Benchmark for RbAuTe (P63/mmc)

Volume: calculated: HSEsol 32.73 Å³/atom; DFT-r2SCAN 33.87 Å³/atom; HSE12s 33.88 Å³/atom; PET-OMAD-S (machine-learned potential) 33.03 Å³/atom; DFT (LDA) 31.26 Å³/atom; DFT-PBEsol 32.92 Å³/atom; mBEEF 34.17 Å³/atom; DFT-HSE06 34.02 Å³/atom; PBEsol+D3(BJ) 30.68 Å³/atom; DFT-PBE 35.25 Å³/atom; PET-OMat-S (machine-learned potential) 35.32 Å³/atom; PET-MAD-S 1.6 (machine-learned potential) 33.79 Å³/atom; r²SCAN+rVV10 32.79 Å³/atom | expt.: 32.81 Å³/atom (diffraction)
Lattice constant c: calculated: DFT-r2SCAN 10.47 Å; DFT-PBEsol 10.39 Å | expt.: 10.375 Å (diffraction)
Lattice constant a: calculated: DFT-r2SCAN 4.734 Å; DFT-PBEsol 4.684 Å | expt.: 4.681 Å (diffraction)